Simulation summary

crystal  symmetry  system  functional  remark  result  experimental value
ordered NbAs0.5P0.5 (010)  Imm2, No. 44  d_slab = 5.1 Å  RPBE  -  work function 4.3 eV  -
AuCuSn2 (10-10)  P-3m1, No. 164  d_slab = 14.9 Å  GGA-PBE  -  surface energy 0.6 J/m2  -
PdNiGe2  Pmn21  (100) surface, 3.6 Å film  GGA-PBE  -  surface energy 1.0 J/m2  -
rhombohedral perovskite BiAlO3  -  neutral Bi vacancy (V_Bi), 40-atom simulation cell, with respect to the elemental phases  SevenNet-0+D3(BJ) (machine-learned potential)  -  formation energy 5.5 eV  -
jadeite (NaAlSi2O6)  C2/c, No. 15  -  MACE-MPA-0 (machine-learned potential)  -  formation energy -2.9 eV/atom  formation enthalpy = -3027.8 kJ/mol (jadeite, 298.15 K)
PdNiSi2 (001)  P2_1/m, No. 11  d_slab = 5.8 Å  LDA  -  work function 4.7 eV  -
4H-SiC (10-10)  -  hydrogen-terminated film, 5.3 Å thick  HSE06  -  calculated smallest direct gap 4.223 eV  bulk SiC (3C, F-43m): smallest direct gap = 6.0 eV (298 K)
Zr3TaSe8  P2/m  sheet, 1 layer  PBE+D3(BJ)  -  cleavage energy 0.5 J/m2  -
ordered Hf0.5Zr0.5O2  P-4m2, No. 115  neutral Hf vacancy (V_Hf), 24 atoms per supercell  HSE06@PBE  -  calculated widest gap near the Fermi level 3.204 eV; calculated gap between filled and empty levels 1.570 eV; net spin moment of the cell 4 μB; largest spin moment on one atom 0.418 μB  -
rutile RuO2 (001)  -  d_slab = 6.2 Å  GGA-PBE  -  density of states within about 0.2 eV of the Fermi level 0.615 states/eV per atom  -
cubic SrTiO3  Pm-3m, No. 221  substitutional Ba on the Sr site (Ba_Sr), substitution level 1/8  PET-MAD-S 1.6 (machine-learned potential)  -  substitution energy 0.3 eV  -
HfSiTe  P4/nmm, No. 129  substitutional Br on the Te site (Br_Te), substitution level 1/8  r²SCAN+D3(BJ)  -  density of states within about 0.4 eV of the Fermi level 0.219 states/eV per atom  -
In2Al5GaO12  P1  -  MACE-MPA-0+D3(BJ) (machine-learned potential)  -  bulk modulus 164 GPa  -
NiSi2 (0001)  P-3m1, No. 164  d_slab = 21.2 Å  revPBE  doubtful: it includes the strain energy of another functional's geometry  surface energy 1.3 J/m2  -
LiAlH4  P-43m  (110) surface, 14.2 Å film  HSE06  -  calculated band gap 4.6 eV  -
ordered Zr0.5Ti0.5S2  P-3m1, No. 164  substitutional Nb on the Zr site (Nb_Zr), substitution level 1/4  optB88-vdW  doubtful: it includes the strain energy of another functional's geometry  substitution energy 1.7 eV  -
Sc2InGaO6  R3  neutral O vacancy (site 2 of 2), 40-atom cell, from the pure elements  SevenNet-0 (machine-learned potential)  -  formation energy 4.4 eV  -
3R-MoS2  R3m  sheet, 4 layers  optB86b-vdW  -  hole mass (harmonic mean over directions) 0.699 m_e  -
Al2GaP2As (11-20)  P3m1, No. 156  d_slab = 7.9 Å  PBE0@PBE  -  ionization potential 6.2 eV  -
Ga2AlP2As (11-20)  P3m1, No. 156  d_slab = 7.8 Å  GGA-PBEsol  -  mean distance to the nearest neighbour 2.353 Å; distance between the film's outermost nuclei 6.606 Å; shortest distance between two atoms 2.320 Å  -
hcp Ru (0001)  P6_3/mmc, No. 194  d_slab = 10.7 Å  LDA  -  work function 5.3 eV  work function = 5.51 eV ((0001) face)
Na5InSe2S2  P21  -  GGA-PBEsol  -  calculated band gap 1.7 eV  -
AgCu2Sn  -  (100) film, thickness ≈ 9 Å, indices referred to the ordered cell  GGA-PBEsol  -  work function 4.6 eV  -
zinc-blende ZnS  F-43m, No. 216  -  HSE06@PBE  -  calculated band gap 3.2 eV  band gap = 3.54 eV (zincblende, 300 K, direct)
InGaAlAs3  Imm2  (100) surface, 6.2 Å film  PBEsol+D3  -  electron affinity 4.9 eV  -
ordered W0.5Mo0.5Se0.5Te1.5  P3m1, No. 156  neutral Mo vacancy (V_Mo), 24-atom simulation cell, with respect to the elemental phases  rev-vdW-DF2  -  formation energy 3.6 eV  -
ordered Mg0.5Zn0.5O (10-10)  R-3m, No. 166  d_slab = 5.3 Å  PBE+D3  -  calculated band gap 1.1 eV  Mg0.5Zn0.5O (alloy, P63mc): band gap = 4.5 eV (film)
layered LiCoO2  R-3m  -  WC  -  calculated widest gap near the Fermi level 0.919 eV; calculated gap between filled and empty levels 0.919 eV  -
Sb2STe2  R3m, No. 160  sheet, N = 2 layers  MACE-MPA-0+D3(BJ) (machine-learned potential)  -  cleavage energy 0.5 J/m2  -
monoclinic GaAlO3  C2/m  (001) surface, 5.5 Å film  PBE+D3  -  electron affinity 4.9 eV  -
SnPb3I8  P-3m1, No. 164  -  PBE+D3(BJ)  -  formation energy -0.9 eV/atom  -
Mg2Sb3  P-3m1  (11-20) surface, 4.8 Å film  r²SCAN  -  density of states within about 0.2 eV of the Fermi level 0.594 states/eV per atom  -